DFT results

GGA-PBEsol predicts that Br1 I3 N4 Th4 (I4mm) has an effective mass of electrons of 0.73 m_e. r²SCAN predicts that ScAlTa2O8 (P2/m) (remark: doubtful) has an effective mass of electrons of 0.97 m_e. GGA-PBEsol predicts that O4 Si1 Sn1 (I41/a) (remark: without LO-TO splitting) has a top zone-centre optical mode of 880 cm-1. PBEsol+DMFT gives Ca1 Mn1 P2 Rh1 (I-4m2) a maximum dynamically screened moment of a d shell in the paramagnetic state of 0.425 μB, a maximum equal-time d-shell moment of 1.972 μB and a quasiparticle mass enhancement of 1.357. M06-SX predicts that Rh1 Sn2 (Fm-3m) has a V/N of 21.1 Å^3/atom. Experimentally, Rh1 Sn2 (I4/mcm) has a volume of 19.37 Å³/atom (diffraction). GGA-PBEsol predicts that PdPtBr6 (R-3) (remark: doubtful: a missing or small moment may come from starting with too little spin, or none; without LO-TO splitting) has a top zone-centre optical mode of 208 cm-1. vdW-DF-C09 gives Ba3 Ge16 Sr5 (Pm) a m_h* (harmonic average over directions) of 0.316 m_e. GGA-PBEsol gives In1 Sb1 Se2 (Cm) (remark: doubtful: it relaxed to a cell whose proportions differ from the given one's by over 8%; without LO-TO splitting) a top zone-centre optical mode of 166 cm-1. r²SCAN gives InCu3 (P-6m2) (remark: doubtful) a N(E) within ~0.2 eV of E_F of 0.250 states/eV per atom. r²SCAN predicts that Ca2 Ge3 Pd2 Ru2 Si1 (C2) has an average bond length from Ge to its 5 closest atoms of 2.494 Å and an average bond length from Si to its 5 closest atoms of 2.425 Å. r²SCAN gives HfSe (P-6m2) a mass density of 11.06 g/cm3, an average nearest-neighbor distance of 2.717 Å, an a-axis lattice constant of 3.516 Å, a length of lattice vector c of 3.612 Å and an average of the 6 shortest interatomic distances from the Hf site of 2.717 Å. GGA-PBEsol gives In2 O1 Si1 (R-3m) a lowest optical-branch frequency at the BZ center (negative for an imaginary mode) of 42.17 cm-1. GGA-PBEsol predicts that As1 Li1 Rh1 Sc1 (F-43m) (remark: doubtful) has an ε(0) of 29.3. r²SCAN predicts that Ge2 Mg3 O8 Zn1 (Cm) has an average high-frequency dielectric constant of 3.615 and a zero-frequency electronic refractive index (directional average) of 1.901. LDA+SOC gives C2 Rh1 Y1 (Amm2) (ε = +2% along [010], all other strain components zero) (remark: doubtful) an average band velocity magnitude at E_F of 3.490 10⁵ m/s. GW (G₀W₀@r2SCAN) gives Ba1 Bi1 Br1 O2 (I4mm) a calculated smallest direct gap of 3.463 eV. HSE gives Ga3 Hf5 N3 Zr1 (Cm) a heat of formation of -1.16 eV atom⁻¹. DD-RSH-CAM predicts that wurtzite GaP has a calculated smallest direct gap of 2.216 eV. In experiments on GaP (P63mc), the band gap is 2.19 eV (nanostructure, film, 10 K, photoluminescence excitation). GGA-PBEsol gives Ba2 Br2 Mg1 S2 (I4/mmm) an ε(0) of 14.4. DFT-LDA predicts that Ge1 Sb2 Te4 (R3m) has a V/N of 30.3 Å^3/atom. r2SCAN+rVV10 gives Sn4Te4SeS (P2/m) a V/N of 29.3 Å^3/atom. optB88-vdW+SOC gives Ba1 Ca1 Fe1 O6 Sr1 (F-43m) a magnetic moment of 0.40 μB/atom. HSE gives NbIrSn (F-43m) a calculated bandgap of 1.33 eV. r²SCAN gives Nb1 Ni2 V3 (Fmm2) (in the unit cell of Ta3NbNi2) a N(E) within ~0.2 eV of E_F of 1.203 states/eV per atom.